First-principles data

PBEsol predicts that ZrTiO4 (P-4m2) has a V/N of 10.4 Å3/atom.
PBE predicts that NiCuSnBi (P3m1) (remark: doubtful) has an average band velocity magnitude at EF of 7.727 10⁵ m/s.
PBEsol predicts that Mg6CdZnO8 (P4/mmm) (remark: doubtful) has a hole eff. mass (directional harmonic avg.) of 0.638 mₑ.
BLYP predicts that Ru4GeSi3 (R3) has an enthalpy of formation of -0.29 eV/atom.
LAK predicts that diamond-cubic Ge (Fd-3m) has a VRH shear modulus G of 52.65 GPa, a Hill-averaged Young's modulus of 123.6 GPa, an elastic tensor component C11 of 115.9 GPa, an elastic tensor component C12 of 36.63 GPa and an elastic tensor component C44 of 63.68 GPa. Measurements on it find a shear modulus of 54.5 GPa (isotropic aggregate from single-crystal elastic constants), a Young's modulus of 130 GPa, a C11 of 129 GPa (cubic, single crystal, 298 K), a C12 of 48.3 GPa (single crystal, 298 K, adiabatic) and a C44 of 67.1 GPa (at room temperature, by ultrasonic waves, on a single crystal).
PBEsol gives SnSiC2 (P3m1) (+3% axial strain in the [1-100] direction) a unit-cell parameter a of 3.390 Å, a lattice constant c of 16.35 Å, a ρ of 5.329 g/cm³, a nearest-neighbor distance averaged over all atoms of 1.970 Å, a distance from tin to the closest atom in its first coordination shell of 2.105 Å and a d_max from Sn to its first coordination shell of 2.200 Å.
r²SCAN gives GaBSb2 (R3m) (remark: without LO-TO splitting) a highest Γ-point phonon frequency of 555 cm^-1.
LDA gives VH2 (Fm-3m) (on the lattice of TiH2) a density of states N(E) averaged over approximately EF ± 0.2 eV of 0.558 states/eV per atom, an average band velocity magnitude at EF of 3.069 10⁵ m/s and a highest spin moment of any atom of 0.000 μ_B.